CdC6O2N10H8 (Fdd2): theory against experiment

Volume: calculated: r²SCAN+rVV10 10.6 Å³/atom | experiment: 11.56 Å³/atom (293 K, diffraction)